Calculations on CoFeReO₆ [P4₂nm, No. 102] with a learned potential, which relaxed it where DFT didn't yield a volume after relaxation with a machine-learning potential only of 10.54 A^3/atom, an E_form (relaxed and evaluated with an ML potential) of -1.518 eV atom⁻¹ and an energy relative to competing phases after MLIP-only relaxation of 74 meV per atom.

With PBE, we obtain for BaB₂Se₄ [I422, No. 97] a density of 4.45 g/cc and a cohesive energy E_c of 4.27 eV atom⁻¹.

Calculations on La₂YZr₂Si₄ [Pc, No. 7] with r2SCAN yield a G of 52 GPa and a Young's modulus of 130 GPa.

Calculations on Ac₄N₂S₃ [C2/m, No. 12] with r2SCAN yield a calculated VBM–CBM gap of 1.68 eV.

With r2SCAN, we obtain for CeIr₄B₄ [P4₂/n, No. 86] an unsigned degree of spin polarisation at E_F of 57 %.

Calculations on SrCuSeF [P4/nmm, No. 129] with r2SCAN yield a calculated VBM–CBM gap of 1.75 eV. Experiment gives SrCuSeF (P4/nmm) a band gap of 2.8 eV (film, UV-vis-NIR optical transmission).

Calculations on As₂Se₃ [C2, No. 5] with rev-vdW-DF2 yield a calculated VBM–CBM gap of 0.40 eV. Experimentally, As2Se3 (amorphous) has an optical gap of 1.8 eV (bulk glass).

With HSE06, we obtain for Li₉Ta₃N₈ [P-3m1, No. 164] a calculated minimum direct energy gap of 2.07 eV.

With HSEsol, we obtain for demicheleite-(Cl) (BiSCl) a magnetization M of 0.00 μB/atom.

With r2SCAN+rVV10, we obtain for CrBr₂ [C2/m, No. 12] a largest atomic magnetic moment of 3.52 Bohr magnetons, a magnetisation μ_0M of 0.00 T and a min(E_non-FM) − E_FM of -18 meV per magnetic atom.

Calculations on SrCo₃O₆ [P-31c, No. 163] with r2SCAN+U yield a ΔH_f of -1.61 eV atom⁻¹.

Calculations on Lu₂TaOs₅Si₂ [P4/mbm, No. 127] with PBE yield a density of 15.71 g/cc, a ΔE vs. competing phases of 2 meV per atom, a cohesive energy E_c of 7.25 eV atom⁻¹ and an electronic density of states at the Fermi level N(E_F) of 0.42 per eV per atom.

Calculations on Ba2AuAs [Amm2] with r2SCAN yield a ΔH_f of -1.08 eV atom⁻¹.

Calculations on Fe2Pt2Al [I4/mmm] with r2SCAN yield a density of 12.85 g/cc, a ΔE vs. competing phases of 56 meV per atom, a cohesive energy E_c of 5.40 eV atom⁻¹ and an electronic density of states at the Fermi level N(E_F) of 0.51 per eV per atom.

Calculations on RbBeP [Cmce, No. 64] with r2SCAN+rVV10 yield a ΔH_f of -0.54 eV atom⁻¹.

Calculations on VMo4AlC4 [R3m] (no spin) with r2SCAN yield a ΔH_f of -0.23 eV atom⁻¹.